Within r2SCAN with HSE06 band edges, interstitial Ti in ZrO2 [P42/nmc] (in the growth that favours it most) (remark: further charges may be stable) is found to have a formation energy with Fermi level at valence band top (charge +1) of -1.68 eV and a formation energy with Fermi level at valence band top (charge 0) of 2.56 eV.

An O self-interstitial in gamma-Ca₂GeO₄ (Δμ at the growth limit of lowest defect ΔHf) was studied in r2SCAN with HSE06 band edges, where its formation energy with Fermi level at valence band top (charge +2) equals 0.83 eV.

Ge4Te2SeS [Fmm2] was studied in r2SCAN+rVV10, where its field gradient Vzz (Te) equals 3.40 ×10²¹ V/m².

Within r2SCAN+rVV10, a bcc Nb(110)/tetragonal NbAs(001) junction (remark: the work of separation and contact potential missed their lab checks) is found to have a work of separation of 3.51 J/m² and a contact potential of 0.17 eV.

pyrochlore AgSbO₃ (structure from r2SCAN relaxation) was studied in G0W0 from PBE, where its calculated least direct gap equals 2.37 eV. In the lab, it shows a band gap of 2.3 eV (powder, spectroscopic ellipsometry).

Ag3GeF7 [Cm] was studied in DFT (r2SCAN), where its rms displacement along one axis at 0 K (Ag) equals 0.053 Å, its rms displacement along one axis at 0 K (Ge) equals 0.042 Å and its rms displacement along one axis at 0 K (F) equals 0.074 Å.

SrTiTeO₆ [P312] was studied in DFT (r2SCAN), where its rms displacement along one axis at 0 K (Sr) equals 0.042 Å, its rms displacement along one axis at 0 K (Ti) equals 0.041 Å, its rms displacement along one axis at 0 K (Te) equals 0.031 Å and its rms displacement along one axis at 0 K (O) equals 0.056 Å.

Within r2SCAN+rVV10, Tl₂NpS₂Cl₂ [C2/m] is found to have a sizes of spin moments (with spin-orbit coupling, Np) of 2.72 μB.

Within r2SCAN with HSE06 band edges, Mg at the Sc position in double perovskite Sr₂ScSbO₆ [P2₁/c] (Δμ at the growth limit of lowest defect ΔHf) is found to have a formation energy with Fermi level at valence band top (charge 0) of 0.93 eV.

Within r2SCAN with HSE06 band edges, W on the Y site in Y₆WO₁₂ [R3̄] is found to have a zero phonon line (hole capture at charge +2) of 3.37 eV, a relaxation energy (hole capture at charge +2) of 1.11 eV, a mean phonon energy (hole capture at charge +2) of 65 meV, a lower bound on the Huang Rhys factor (hole capture at charge +2) of 17.1, a classical barrier to nonradiative capture (hole capture at charge +2) of 1.15 eV and an emission peak if radiative (hole capture at charge +2) of 2.26 eV.

Ti₁₂NiIn₃ [P4/mmm] was studied in DFT (r2SCAN), where its nearest neighbours (Ti–Ni) equals 2.72 Å, its nearest neighbours (Ti–Ti) equals 2.72 Å and its nearest neighbours (Ti–In) equals 2.95 Å.

Within r2SCAN+rVV10, C₁₄H₁₄IN₃O₂ [P1̄] is found to have a mean Bader charge (H) of 0.04 e.

Within r2SCAN+rVV10 with HSE06 band edges, Te on the Se site in As₂TeSe₂ [C2/m] (most favourable growth environment for this defect, position 4i, (x, y, z) = (0.14, 0, 0.97)) is found to have a formation energy with Fermi level in mid gap of -0.01 eV.

K₂AuAlCl₆ [C2] was studied in r2SCAN+rVV10, where its field gradient Vzz (Au) equals -42.3 ×10²¹ V/m² and its field gradient's asymmetry (Au) equals 0.00.

Within DFT (r2SCAN), PbCrOsO₆ [P312] is found to have an energy above hull of 53 meV/atom.

Within r2SCAN+rVV10 with HSE06 band edges, O on the Te site in Rb₅LiO₂Te [P4/mmm] (Δμ at the growth limit of lowest defect ΔHf) is found to have a formation energy with Fermi level at valence band top (charge +1) of 0.43 eV and a formation energy with Fermi level at valence band top (charge 0) of 1.04 eV.